DFT results

compound	space group	system	measured	method	calculated bandgap energy [eV]
ζ′-GaAg2	-	-	-	WC	0.0
MnNi	P2/m	-	MnNi (L1_0, P4/mmm): band gap = 0 eV (a metal, no gap)	HSEsol	0.0
Ga3Mn2	P4/m	(110) surface plane, 8.5 Å slab	-	HISS	0.0
chalcopyrite ZnSiAs2	-	-	band gap = 1.7 eV (chalcopyrite, 300 K, direct)	DSH	1.7
FeMnB2	Pmc21	-	-	OFR2	0.0
NbLi3O4	Pmn21	-	-	HISS	8.0
InHgCuTe3	Cm	(010) surface plane, 11.1 Å slab	-	HSE06 hybrid DFT	1.3
NbRbCs2OF5	I4mm	(100) surface plane, 6.6 Å slab	-	GGA-PBEsol	0.0
BaAsF	Cmcm	(001) surface, 10.8 Å film	-	HISS+SOC	0.0
MoW3	P4/nmm	(100) surface plane, 6.3 Å slab	-	HSE06 hybrid DFT	0.0
chalcopyrite GaAlAs2	I-42d	(110) surface, 10.0 Å film	-	GW (G0W0@r2SCAN)	1.7
AlNiRh2	Fm-3m	(110) surface plane, 4.2 Å slab	-	GGA-PBEsol	0.0
arsenopyrite-type FeAsSe	-	(010) surface plane, 5.8 Å slab	bulk FeAsSe (P21/c): band gap = 0.6 eV (Arrhenius slope of resistivity)	GGA-PBEsol	0.2
Zn3Ni2Pd	P4/mmm	-	-	GAM	0.0
AuW	Pm-3m	-	-	DFT-LDA	0.0
Ru4RhPt3	P4mm	(110) surface, 7.6 Å film	-	HSE06 hybrid DFT	0.0
Cu2AgI2Br2	Cmm2	-	-	optB86b-vdW	0.0
AgSbH4F2	I4/mmm	-	-	HSE06 hybrid DFT	0.0
PdTe5	P2/m	(100) surface plane, 10.2 Å slab	-	r2SCAN+SOC	0.0
Ta2Mn	I4/mmm	-	-	PBEsol+DMFT	0.0
Al2AgCo2	I4/mmm	-	-	BEEF-vdW	0.0
rhombohedral double perovskite BiBa2SbO6	-	-	-	GW (G0W0@r2SCAN)	3.1
RhIrGe4	I41/amd	-	-	DFT-LDA	0.0
Ta3Hf2	-	(001)-oriented slab, approximately 9 Å thick, {433} in cubic notation, with zirconium replacing the outermost hafnium	-	vdW-DF2	0.0
CaPtH4	Immm	(110) surface, 12.0 Å film	-	HISS	2.9
InTl4Br5	I4/m	(100) surface plane, 20.7 Å slab	-	vdW-DF3-opt1	2.1
Nb2CaO6	C2/m	(010) surface plane, 7.6 Å slab	-	HSE12s	5.5
W3Ti2	R-3m	(0001) surface plane, 13.7 Å slab	-	DFT-LDA	0.0
Ir2Nb2Mg	P4/mbm	(100) surface plane, 3.8 Å slab	-	HSEsol	0.0
AlSr	-	(10-10)-oriented slab, roughly 12 Å in thickness, outermost Al sites occupied by Ga	-	HISS+SOC	0.0
vacancy-ordered double perovskite TiRb2Cl6	-	-	-	DFT-LDA	2.0
Ti4GeC2Bi	P-6m2	-	-	HSE06 hybrid DFT	0.0